Calculated properties

Formula; Symmetry; System; Theory; Remark; Result; measured
Zr₃In₂Ga; P4/mmm; -; PBEsol; -; volume 20.2 Å³/atom; -
In3Ge2Bi2; C2/m; -; OFR2; -; energy of formation 0.12 eV/atom; -
Cd2Zn3S2Te3; R3m; at 0.5 GPa; Stillinger-Weber (force field); -; lowest optical phonon at the zone centre (negative if imaginary) 36.40 cm⁻¹; -
delta′-NbN; P63/mmc; -; r²SCAN; -; "lattice constant a 2.970 Å; lattice constant c 5.581 Å; density 8.330 g/cm³; mean distance to the nearest neighbour 2.211 Å; mean distance from Nb to its 6 nearest neighbours 2.211 Å"; "a = 2.97, c = 5.55 Å (δ'); NbN (fcc, Fm-3m): density 8.47 g/cm³"
Na₂Ba₂BiSb; P4̄m2; -; PBEsol; doubtful; hole mass (harmonic mean over directions) 0.954 m_e; -
t-zirconium dioxide; -; +1% uniaxial strain along [001]; r²SCAN; -; mean transverse strain -0.101 %; -
half-Heusler ZrPdSn; -; -; LDA; -; volume 20.4 Å³/atom; volume 21.05 Å³/atom (diffraction)
Pb₃Sn₂S₂Se₃; R3m; -; HSE06; doubtful; mean electron mass 0.12 m_e; -